We ran evGW0@r²SCAN on ordered CoPSe$_{0.25}$S$_{0.75}$ (space group R3, no. 146) (-1.2% biaxial strain parallel to (10$\bar{1}$0)) and found that its theoretical bandgap energy is 1.8 eV.
When intermetallic CaMg$_2$Bi$_2$ (space group P$\bar{3}$m1, no. 164) (P = 1 GPa) is calculated with WC, the mean atomic volume is 29 Å³ per atom. When CaMg2Bi2 (P-3m1) at ambient pressure is measured, the volume is 29.76 Å³/atom (diffraction).
We ran PBEsol on CaSr4 (space group R-3m) and found that its density of states N(E) averaged over approximately E$_F$ ± 0.2 eV is 1.244 states/eV per atom, its G$_{Hill}$ is 6.97 GPa, its E$_{VRH}$ is 17.83 GPa, its single-crystal elastic constant C11 is 29.25 GPa, its single-crystal elastic constant C12 is 7.83 GPa and its single-crystal elastic constant C13 is 2.92 GPa.
When Pt3Ag (space group P4/mmm) is calculated with LDA, the density of states N(E) averaged over approximately E$_F$ ± 0.2 eV is 1.459 states/eV per atom and the ⟨v$_F$⟩ is 2.997 10⁵ m/s.
We ran WC on the tungsten zirconium tantalum germanide WZrTa$_2$Ge$_2$ (space group I4mm, no. 107) (remark: doubtful: it includes the strain energy of another functional's geometry) and found that its E$_{form}$ is -0.2 eV/atom.
When magnesium boron nitride (space group P4/mmm, no. 123) is calculated with vdW-DF-cx (remark: without LO-TO splitting), the highest-frequency Γ mode without LO–TO splitting is 1723 cm^-1.
We ran PET-OMat-S (machine-learned potential) on inverse Heusler Fe2CoSi (space group F-43m) (remark: without LO-TO splitting) and found that its highest-frequency Γ mode without LO–TO splitting is 318 cm^-1.
We ran LAK on CdMn2SnO6 (space group R3) and found that its theoretical bandgap energy is 1.1 eV.
When intermetallic LuScZnIn (space group I4/mmm, no. 139) (+3% biaxial strain parallel to (110)) is calculated with r²SCAN+SOC, the mean atomic volume is 22 Å³ per atom.
We ran PBEsol on Ga2AlBAs4 (space group P3m1) and found that its mean atomic volume is 20 Å³ per atom.
When Ba2Mg3CdSb4 (space group C222) is calculated with r2SCAN, the E$_{form}$ is -0.9 eV/atom.
When the yttrium nickel silicide YNi$_2$Si$_2$ (space group I4/mmm, no. 139) is calculated with LDA+U, the mean atomic volume is 14 Å³ per atom. Experimentally, it has a volume of 14.97 Å³/atom (diffraction).
When InGaNAs (space group R3m, no. 160) (-2% biaxial strain parallel to (0001)) is calculated with HSE06 (remark: doubtful), the E$_{strained}$ − E$_{unstrained}$ is 8.256 meV atom⁻¹.
When the nickel palladium phosphide NiPdP (space group P$\bar{6}$2m, no. 189) is calculated with r2SCAN, the mean atomic volume is 13 Å³ per atom.
We ran PBEsol on TiSiC2 (space group P-4m2) and found that its mean atomic volume is 12 Å³ per atom.
When the gadolinium tin nitride GdSnN (space group P4/nmm, no. 129) (P = 1 GPa) is calculated with PBEsol, the mean atomic volume is 21 Å³ per atom.
When ordered Mg$_{0.5}$Zn$_{0.5}$Se (space group R3m, no. 160) (P = 3 GPa) is calculated with HSE06, the theoretical lowest direct bandgap is 2.957 eV.
We ran rSCAN on RhIn2 (space group Fm-3m) and found that its density of states N(E) averaged over approximately E$_F$ ± 0.2 eV is 0.495 states/eV per atom and its ⟨v$_F$⟩ is 8.898 10⁵ m/s.
When intermetallic AuZn (space group Pmma, no. 51) (constrained to the AuAg lattice) is calculated with BEEF-vdW, the density of states N(E) averaged over approximately E$_F$ ± 0.4 eV is 0.340 states/eV per atom and the highest zone-center phonon frequency of the computed cell is 118.7 cm^-1.
When the barium cadmium indium oxide Ba$_2$CdIn$_2$O$_6$ (space group C2/m, no. 12) is calculated with PBEsol+D3(BJ), the mean atomic volume is 17 Å³ per atom.
When the cesium palladium platinum hydride Cs$_4$PdPtH$_4$ (space group Cmmm, no. 65) is calculated with PBEsol, the longitudinal sound speed in the polycrystalline material is 1.956 km/s, the S-wave velocity of the polycrystalline material is 0.916 km/s and the θ$_D$^el is 104.7 K.
We ran PBEsol on the aluminum silicide Al$_6$Si$_5$ (space group R$\bar{3}$c, no. 167) and found that its wavenumber of the lowest-lying optical phonon at the Brillouin zone centre (negative if imaginary) is 60.03 cm^-1.
When Ga4AlP4As (space group I-4m2) is calculated with r²SCAN+rVV10, the E$_{form}$ is -0.5 eV/atom.
We ran PET-MAD-S 1.6 (machine-learned potential) on Na2CaHfTe4 (space group No. 10) (at 8 GPa) and found that its mean atomic volume is 25 Å³ per atom.
We ran rMS-RPBEl on Ni3C (space group R-3c) and found that its theoretical bandgap energy is 0.0 eV.
We ran PET-OMAD-S+D3(BJ) (machine-learned potential) on ordered Ba$_{0.75}$Sr$_{0.25}$C$_2$ (space group C2, no. 5) ([100]–[010] shear strain: +5.4%) and found that its wavenumber of the lowest-lying optical phonon at the Brillouin zone centre (negative if imaginary) is 41.23 cm^-1.
When the sodium hafnium tungsten oxide Na$_2$HfWO$_6$ (space group R$\bar{3}$, no. 148) is calculated with HSE06, the ρ$_{calc}$ is 6.982 g/cc, the mean nearest-neighbour (NN) spacing is 2.024 Å, the a-axis length is 5.517 Å, the c is 13.65 Å and the avg. NN distance at the W site (6 neighbors) is 1.908 Å.
When ordered In$_{0.25}$Ga$_{0.75}$As$_{0.5}$Sb$_{0.5}$ (space group R3m, no. 160) (constrained to the InAl$_3$As$_2$Sb$_2$ lattice) is calculated with HISS (remark: doubtful), the theoretical lowest direct bandgap is 0.418 eV.
When the cesium lanthanum sulfide CsLaS$_2$ (space group R$\bar{3}$m, no. 166) (constrained to the CsErS$_2$ lattice) is calculated with PBEsol+SOC, the theoretical lowest direct bandgap is 1.966 eV.
When intermetallic Nb$_3$Bi (space group Pm$\bar{3}$n, no. 223) is calculated with PBEsol, the density of states N(E) averaged over approximately E$_F$ ± 0.4 eV is 0.677 states/eV per atom, the G$_{Hill}$ is 74.46 GPa, the E$_{VRH}$ is 195.6 GPa, the single-crystal elastic constant C11 is 311.1 GPa, the single-crystal elastic constant C12 is 106.8 GPa and the single-crystal elastic constant C44 is 60.14 GPa.
When Ga$_5$In$_2$As$_4$Sb$_3$ (space group R3m, no. 160) is calculated with SevenNet-l3i5 (machine-learned potential), the wavenumber of the lowest-lying optical phonon at the Brillouin zone centre (negative if imaginary) is 22.13 cm^-1.
When La2OS2 (space group P4/nmm) is calculated with r²SCAN+D3(BJ), the directionally averaged hole effective mass (harmonic mean) is 1.189 m₀.